First-principles data

LiTaO$_2$ (P6$_3$/mmc, no. 194) by PBEsol → theoretical bandgap 1.91 eV
Li2Mg2SbBi (P4mm) by SCAN (remark: doubtful) → m$_e$* 0.68 m_e
Ba$_2$SeH$_2$ (P$\bar{3}$m1, no. 164), pressurized to 4 GPa by HSE06 → theoretical bandgap 2.88 eV
Cu2CdGeS3Se (Cm) by r2SCAN (remark: without LO-TO splitting) → highest optical phonon frequency at Γ 364 cm-1
MoNi$_3$ (Pm$\bar{3}$n, no. 223) by HSE06 (remark: doubtful: it includes the strain energy of another functional's geometry) → E$_f$ 0.09 eV per atom
Mg$_3$Zn$_3$S$_4$Te$_2$ (P3m1, no. 156) by PBEsol (remark: without LO-TO splitting) → highest optical phonon frequency at Γ 391 cm-1
Al$_4$PN$_2$Sb (Pm, no. 6) by r2SCAN → theoretical bandgap 0.00 eV
BaYCuSe$_3$ (Cmcm, no. 63), (001) in-plane biaxial strain of -3% by r2SCAN+D3(BJ)-ATM+SOC → theoretical bandgap 1.06 eV
YGe$_3$ (Cmcm, no. 63), uniaxial [010] strain of -2% by CHGNet 0.3.0 (machine-learned potential) → E$_{strained}$ − E$_{unstrained}$ 0.909 meV per atom, longitudinal stress in uniaxial tension (+) or compression (−) -0.719 GPa
ZrAuCuSn (Pmmm, no. 47) by PET-OMat-S (machine-learned potential) → bulk modulus B$_0$ 102 GPa
Cu$_3$Al$_2$GaS$_6$ (C2/m, no. 12) by HSE06 → mass density 3.708 g/cm^3, mean nearest-neighbour distance 2.219 Å, cell length a 6.176 Å, cell length b 10.70 Å, lattice parameter c 7.170 Å, lattice parameter β (conventional cell) 106.7 degrees
MnFe$_2$ZnN (P4/mmm, no. 123), (110) in-plane biaxial strain of +2% by vdW-DF-C09 → net magnetization 1.39 Bohr magnetons per atom
BiTe (Fm$\bar{3}$m, no. 225), lattice fixed to that of InTe by PBEsol (remark: without LO-TO splitting) → highest optical phonon frequency at Γ 137 cm-1 [expt.: BiTe (P-3m1): highest zone-centre phonon = 128 cm⁻¹ (film, Raman at room temperature)]
VFeIrPt (Pmmm) by vdW-DF2 (remark: doubtful) → mean atomic volume 15.0 Å^3/atom
Ti$_2$Co (I4/mcm, no. 140) by r2SCAN → lowest Γ-point phonon frequency excluding acoustic modes (imaginary reported as negative) 137.6 cm-1
ZnHg$_4$Se$_2$Te$_3$ (I$\bar{4}$m2, no. 119) by r2SCAN → mean atomic volume 31.7 Å^3/atom
AgCo$_2$Al$_3$ (P4/mmm, no. 123) by HISS → bulk modulus B$_0$ 147 GPa
KTlCu$_4$Nb$_2$S$_8$ (Pm, no. 6), under biaxial strain of +2% in the (100) plane, other dimensions fixed by r2SCAN → E$_{strained}$ − E$_{unstrained}$ 2.503 meV per atom, average in-plane stress (tensile positive) 0.781 GPa
SrAg$_3$Si$_2$ (P6/mmm, no. 191) by HSE06 → theoretical bandgap 0.00 eV
CdHgZnS$_3$ (Cm, no. 8) by PET-OMat-S (machine-learned potential) → VRH shear modulus G 21.44 GPa, aggregate Young's modulus Y (VRH) 57.10 GPa, ν$_H$ 0.332, longitudinal acoustic velocity (polycrystalline average) 3.962 km/s, transverse wave speed c$_T$ in a polycrystalline solid 1.989 km/s, Debye temperature from elastic constants 229.5 K
Cu$_2$In (Cmcm, no. 63), (001) in-plane biaxial strain of +1% by HSE06 → theoretical bandgap 0.00 eV
RbHgBiBr$_3$Cl$_3$ (P1, no. 1) by r2SCAN → mean atomic volume 36.9 Å^3/atom
RuSi (R$\bar{3}$m, no. 166) by WC → DOS within ~0.4 eV of E$_F$ 0.154 states/eV per atom
NbTaAl (Imma) by HSE06 → E$_f$ -0.15 eV per atom
Mg$_2$SiO$_4$ (P$\bar{3}$m1, no. 164) by r2SCAN → lowest Γ-point phonon frequency excluding acoustic modes (imaginary reported as negative) 154.3 cm-1, average lattice thermal conductivity at 300 K 9.188 W/mK, in-plane (⊥ c) lattice thermal conductivity at 300 K 6.306 W/mK, κ$_L$,c(300 K) 14.95 W/mK, Tr(κ$_L$)/3 at 300 K with zero isotopic mass variance 9.371 W/mK [expt.: Mg2SiO4 (forsterite, Pnma): thermal conductivity = 3.35 W/(m K) (298 K, substrate ceramic), thermal conductivity = 3 W/(m K) (ceramic, 298 K), thermal conductivity = 3.3 W/(m K) (ceramic)]
Sc2N (R-3m) by HSEsol → lowest Γ-point phonon frequency excluding acoustic modes (imaginary reported as negative) 224.9 cm-1
KGeH$_3$ (P2$_1$/m, no. 11) by LDA → E$_f$ -0.25 eV per atom
Sr$_2$LuWO$_6$ (C2/m, no. 12) by r2SCAN → E$_f$ -3.11 eV per atom
NbMnFeSn (F-43m) by PBEsol → lowest Γ-point phonon frequency excluding acoustic modes (imaginary reported as negative) 180.8 cm-1
Ti$_2$ZnAl (P4/mmm, no. 123) by HSE06 → DOS within ~0.2 eV of E$_F$ 0.608 states/eV per atom, mean Fermi velocity ⟨v$_F$⟩ 4.364 10⁵ m/s, VRH shear modulus G 61.54 GPa, aggregate Young's modulus Y (VRH) 157.1 GPa, elastic modulus C$_{11}$ 167.7 GPa, elastic modulus C$_{12}$ 96.89 GPa
GaAl$_5$N$_5$Sb (R3, no. 146) by r2SCANh → theoretical minimum direct band gap 1.933 eV
LaInS$_2$ (R3m, no. 160) by PBEsol → elastic modulus C$_{13}$ 28.20 GPa, elastic modulus C$_{33}$ 43.99 GPa, elastic modulus C$_{44}$ 15.56 GPa, ν$_H$ 0.327, longitudinal acoustic velocity (polycrystalline average) 3.514 km/s, transverse wave speed c$_T$ in a polycrystalline solid 1.784 km/s